rhombohedral AgPdCrF6 in R3, no. 146
functional: DFT (PBE)
average volume per atom: 14 Å³/atom

triclinic LiTi2Cl6 in P-1, no. 2
functional: r2SCAN+U+rVV10
average volume per atom: 22 Å³/atom

LiTi2O4 spinel
functional: r2SCAN meta-GGA
average volume per atom: 11 Å³/atom
experiment: volume 10.55 Å³/atom (diffraction)

KBe4P3 in P4/mmm
functional: r2SCAN+rVV10
average volume per atom: 16 Å³/atom

tetragonal LaNi2Sn2 in I4/mmm, no. 139, spin-unpolarized
functional: r2SCAN meta-GGA
average volume per atom: 20 Å³/atom

orthorhombic MnMoO4 in Cmmm, no. 65
functional: r2SCAN+U
average volume per atom: 11 Å³/atom
experiment: MnMoO4 (C2/m): volume 14.23 Å³/atom (diffraction)

Re2OsAl4Si2 in P4/mmm
functional: r2SCAN meta-GGA
average volume per atom: 14 Å³/atom

YFeNiGeSi in Imm2
functional: r2SCAN meta-GGA
average volume per atom: 16 Å³/atom

trigonal Eu2C6SF in P3m1, no. 156
functional: r2SCAN meta-GGA
average volume per atom: 14 Å³/atom

orthorhombic PCl5 in Pbcm, no. 57
functional: r2SCAN+D4
average volume per atom: 27 Å³/atom

monoclinic Ag3NiF6 in P21/c, no. 14
functional: r2SCAN+U
average volume per atom: 13 Å³/atom

tetragonal NaMgP in P4/nmm, no. 129
functional: DFT (PBE)
average volume per atom: 22 Å³/atom

rhombohedral K2Os2O9 in R-3, no. 148
functional: r2SCAN meta-GGA
average volume per atom: 17 Å³/atom

hexagonal AcBeSi in P63/mmc, no. 194
functional: r2SCAN meta-GGA
average volume per atom: 22 Å³/atom

Fr2MnTeO6 in P-6m2
functional: r2SCAN+U
average volume per atom: 20 Å³/atom

triclinic Cs4Pb3P4S15 in P1, no. 1
functional: r2SCAN meta-GGA
average volume per atom: 30 Å³/atom